First-principles data

At the PET-OMat-S (machine-learned potential) level, LaMn2Li3 [#191] shows a cell volume per atom of 20 Å^3/atom.
According to PBEsol0, ZnGeN2 [#160] (+1.6% equibiaxial strain in (0001)) has a calculated band gap of 1.0 eV. In experiments on unstrained ZnGeN2 (beta-NaFeO2-type orthorhombic, Pna21), the band gap is 3.4 eV (powder, UV-vis diffuse reflectance).
According to EAM (force field), ordered W0.8Mo0.2 [#69] (-1% equibiaxial strain in (100)) has an elastic strain energy of 5.543 meV atom⁻¹ and an average in-plane stress (σxx + σyy)/2 (tensile > 0) of -5.627 GPa.
At the LDA level, 2H-MoTe2 [#194] (+2% strain along the [11-20] axis, no transverse cell relaxation) shows a calculated minimum direct band gap of 0.920 eV. Experiment gives unstrained MoTe2 (P63/mmc) a smallest direct gap of 1.06 eV (spectroscopic ellipsometry).
According to optB88-vdW, InAl3N4 [Cm] (-1.5% uniaxial strain along [010]) has a calculated band gap of 2.3 eV.
According to PBE+rVV10L, NaCuI2O6 [#7] has a conduction-band effective mass of 0.69 m_0.
According to GW (G0W0 from PBE), ZnSiN2 [#156] (+2.25% equibiaxial strain in (0001)) has a calculated minimum direct band gap of 1.221 eV.
According to LDA, CaZn3O4 [#121] (-0.5% axial strain in the [100] direction) has a calculated band gap of 1.8 eV.